DFT results

LaNi2SnP(100) (space group #129), slab thickness = 10.6 Å by r2SCAN → calculated E_g 0.00 eV
layered perovskite Sr2RuO4 (space group I4/mmm), (100) surface, 7.7 Å film by PBEsol → WF 3.08 eV
YScPd2(110) (space group #123), slab thickness = 4.7 Å by r2SCAN → average nearest-neighbour interatomic distance 2.692 Å, slab thickness between the outermost nuclei 2.592 Å, shortest interatomic distance 2.633 Å
SrLa5Ag6, (010) surface slab, ~8 Å slab cut parallel to {110} of the cubic parent structure, with Au occupying the outermost Ag sites by LDA → density of states N(E) averaged over approximately E_F ± 0.2 eV 1.030 states/eV per atom
Ti2RuZn (space group #123), Ti_Ru⁰ center, supercell size: 32 atoms by WC → density of states N(E) averaged over approximately E_F ± 0.4 eV 0.732 states/eV per atom
Mg2CdHgSeTe3 (space group #6) by vdW-DF3-opt2 → hole eff. mass (directional harmonic avg.) 0.333 m0, ΔE_mix vs. Pm Mg2Cd2SeTe3 and Pm Mg2Hg2SeTe3 0.357 meV per atom
Sr3Rh4Zn2 (space group #12) by MS-PBEl → density of states N(E) averaged over approximately E_F ± 0.2 eV 0.827 states/eV per atom
Ta3Ru4Al(11-20) (space group #166), slab thickness = 6.6 Å by HSE06 → WF 4.73 eV
2H-WS2 (space group #194), Ge_S center, 1-in-16 replacement by r²SCAN+D3(BJ) → cell length a 3.175 Å, c-axis lattice parameter 12.30 Å, average bond length at the dopant site (3 nearest neighbors) 2.607 Å, change in cell volume per atom -0.465 %
Sr2SbBr(11-20) (space group #166), slab thickness = 9.5 Å by r2SCAN → ionization energy 3.82 eV
cubic BaF2 (space group #225), Ba_i⁰ center, supercell size: 24 atoms by DSH → calculated largest E_g near the Fermi energy 9.192 eV, calculated HOMO-LUMO gap 2.711 eV; vs expt.: undoped BaF2 (Fm-3m): band gap = 10.6 eV (probably a direct gap, at 298 K, by two-photon absorption)
ZrTiPt2Si2 (space group R3m), (11-20) surface, 4.2 Å film by PBEsol → specific surface energy 2.09 J/m^2